crystal, space group, case, theory, remark, calculated bandgap [eV], lab value
AlF3, #221, -, PBE0, -, 10.78, AlF3 (R-3c): band gap = 11.0 eV (approximate value)
Pt3Se4Te2, -, "sheet, strained -1% along both in-plane axes", AM05, -, 0.00, -
CsRbTeI6, #216, uniaxial strain ε = +4.5% along [001], SCAN, -, 1.24, -
ordered Ge1.5Si1.5N4, #166, +1.5% biaxial (0001) strain at constant perpendicular cell length, HSE06@PBE, -, 2.73, -
kotulskite (PdTe), P63/mmc, -, HSE06, -, 0.00, "band gap = 0 eV (a metal, no gap)"
Be3MgO4, I-42m, -, HSE06@PBE, -, 7.47, -
ScRu2, P63/mmc, +0.75% biaxial strain in the (10-10) plane, r2SCAN, -, 0.00, "unstrained ScRu2 (C14, P63/mmc): band gap = 0 eV (a metal, no gap)"
CoMgCr4O8, #216, -, r2SCAN, not the ground state, 1.71, -
AlPAs2, #164, -, r2SCAN, -, 0.00, -
AuTe2Cl, #63, uniaxial strain ε = +1% along [100], PBE, -, 0.00, -
ordered Mg0.5Zn0.5O, #31, -, r2SCAN, -, 2.37, "Mg0.5Zn0.5O (alloy): band gap = 4.5 eV (film, metastable solid solution)"
Tl3SbS3, R3m, +2.25% uniaxial strain along [11-20], LDA, -, 1.12, unstrained Tl3SbS3 (R3m): band gap = 1.78 eV (optical spectroscopy)
BaSiO2S, P4/mmm, at 10 GPa, HSE03, -, 0.00, -
Re2Se3Te, P3m1, -, PBE+rVV10L, -, 0.00, -
TiIn, #123, -, MS2, -, 0.00, -
NbTi3O8, #25, +2.4% biaxial strain parallel to (010), PBE, -, 0.00, -
Cd4HgSe5, P3m1, -, r2SCAN, -, 0.36, -
Ge3Hf3N8, #44, -, optB88-vdW, -, 0.55, -
TiTaNbC3, P-3m1, P-3m1 order with 0% unlike pairs, PBEsol, -, 0.00, -
W4C3, R-3m, -, PBE, -, 0.00, -
Y3GaN4, P3m1, -, PBE, -, 0.82, -
PbSnS2, -, "sheet, -0.75% biaxial strain in its plane", PBEsol, -, 1.32, -
BaZrIn6, #123, "uniaxial [001] strain of +2%, laterally clamped", LDA, -, 0.00, -
ordered Mo0.5W0.5S2, #187, -, GW (G0W0@PBE), -, 1.30, "Mo0.5W0.5S2 (alloy, P63/mmc): band gap = 1.4 eV (photoluminescence at ambient conditions)"